crystal; space group; case; theory; remark; result; observed
AgHfSbSe4; P4122; -; HSE06 hybrid DFT; -; net magnetic moment 0.0 μB/atom; -
InVO2F4; P2_1/m; -; HSE06 hybrid DFT; -; "calculated least direct gap 5.10 eV; calculated band gap with spin-orbit coupling 5.07 eV"; -
Ni5PtZn2; I4/mmm; -; BEEF-vdW; -; net magnetic moment 0.3 μB/atom; -
spinel Sn2GeN4; -; -; r2SCAN+rVV10; -; "shear modulus 137 GPa; Young's modulus 337 GPa"; -
(01-12) Sr2Rh3 surface; R-3m; -; r2SCAN meta-GGA; -; work function 2.5 eV; -
(001) LiAl2TaW2N6 surface; Cmcm; -; r2SCAN meta-GGA; -; surface energy 2.7 J/m2; -
KVB2O6; Cmc2_1; -; r2SCAN meta-GGA; -; calculated least direct gap 2.69 eV; -
Pb3MgS4; R-3m; -; r2SCAN+rVV10; -; volume 24 Å³/atom; -
GeSe; P213; -; r2SCAN meta-GGA; -; volume 25 Å³/atom; GeSe (Pnma): volume = 22.91 Å³/atom (diffraction)
(11-20) Cu(NO3)2 surface; R-3; -; r2SCAN+U+rVV10; -; surface energy 0.4 J/m2; -
In4TiSe4S4; R3m; -; HSE06 hybrid DFT; -; calculated least direct gap 1.27 eV; -
FeGa7(BAs4O16)(AsO4)5; C2; -; r2SCAN meta-GGA; -; formation energy -1.6 eV/atom; -
TiRh6Be5; Cmmm; -; r2SCAN meta-GGA; -; volume 11 Å³/atom; -
Rb2CuAs; Cmcm; -; r2SCAN meta-GGA; -; volume 31 Å³/atom; -
(111) Pt4CuAl surface; Cmmm; -; DFT (PBEsol); -; work function 5.0 eV; -
(210) HfO2 surface; Pbca; -; r2SCAN meta-GGA; -; ionization energy 7.2 eV; -
LiCu4Mg5(SO4)5F5; P-1; -; HSE06 hybrid DFT; -; calculated band gap 4.3 eV; -
(101) Lu12Zr11PO41N surface; Cm; -; r2SCAN meta-GGA; perhaps lowered by a distortion; surface energy 1.3 J/m2; -
AlTaO4; P-421m; (001) surface; r2SCAN meta-GGA; -; adsorption energy of whole CH4 in r2SCAN -0.10 eV; -
PtTiS4; P-3m1; -; r2SCAN+rVV10; -; "density 5.32 g/cm³; energy above competing phases 8 meV/atom; cohesive energy 4.84 eV/atom"; -
Cu17Au5Tl2; I4/mmm; -; r2SCAN meta-GGA; -; formation energy 0.0 eV/atom; -
NaNi17CuIn36Sn5; P1; -; DFT (PBEsol); -; bulk modulus 88 GPa; -
CoIr; P-3m1; -; r2SCAN meta-GGA; -; "shear modulus 130 GPa; Young's modulus 339 GPa"; -
MnNi8Zn3N3; Pmmm; -; r2SCAN meta-GGA; -; "density 8.02 g/cm³; energy above competing phases 30 meV/atom; cohesive energy 4.15 eV/atom; states at Fermi level 0.50 per eV per atom"; -